DFT results

Task: estimate the DFT-HSE06 result for Na2CuN in C2/c.
Answer: formation energy 0.1 eV per atom

Q: What does PBE0 give for F23 Mn8 Rb7 in Amm2?
A: The formation energy is -2.9 eV per atom.

Task: estimate the DFT-HSE06 result for KAsF6 in R-3.
Answer: formation energy -2.6 eV per atom

In experiments on V5O9 (P-1), the formation enthalpy is -3393 kJ/mol (powder, 298.15 K, combustion calorimetry).
Q: What does r2SCAN+U give for Magnéli phase V5O9?
A: The formation energy is -2.5 eV per atom.

Task: estimate the r2SCAN+rVV10 result for Cu4 Mn1 Te2 in R-3m.
Answer: formation energy 0.0 eV per atom

Q: What does DFT-r2SCAN give for Cu2 Rb1 Se4 Ta1 in Ama2?
A: The formation energy is -0.9 eV per atom.

Task: estimate the r2SCAN+rVV10 result for Pt1 Se4 Sn1 in C2/m (no spin).
Answer: formation energy -0.4 eV per atom

Task: estimate the DFT-PBE result for Bi1 F1 O1 in R-3m.
Answer: formation energy -1.7 eV per atom

Q: What does DFT-r2SCAN give for Ag1 Bi1 O3 in Im-3?
A: The formation energy is -0.7 eV per atom.

Q: What does r2SCAN+D4 give for As1 F9 S1 in P6_3?
A: The formation energy is -2.1 eV per atom.

Q: What does DFT-r2SCAN give for Fe1 O8 Rb1 Ti3 in Amm2?
A: The formation energy is -2.9 eV per atom.

Task: estimate the DFT-r2SCAN result for As1 P3 U3 in Cc.
Answer: formation energy -1.2 eV per atom